DFT results

compound, symmetry, functional, remark, volume [Å³/atom], measured
La2BC3, "Amm2, orthorhombic", PBEsol, -, 17.2, -
InGa2Al3P6, P31m, PET-MAD-S 1.6 (machine-learned potential), -, 21.2, -
SnSiO4, "Pmn21, orthorhombic", PBE, -, 10.2, -
Zn3LiAg4, "Im-3m, cubic", PBEsol, -, 15.0, -
calcite CaCO3, "R-3c, rhombohedral", PBEsol, -, 12.2, volume = 12.25 Å³/atom (diffraction)
AlTaCSi, R3m, PBEsol, -, 13.0, -
tetragonal LaOCl, "P4/nmm, tetragonal", SevenNet-l3i5 (machine-learned potential), -, 19.9, volume = 19.46 Å³/atom (diffraction)
Mn2SSe, "P3m1, trigonal", PBEsol, not the ground state, 23.0, -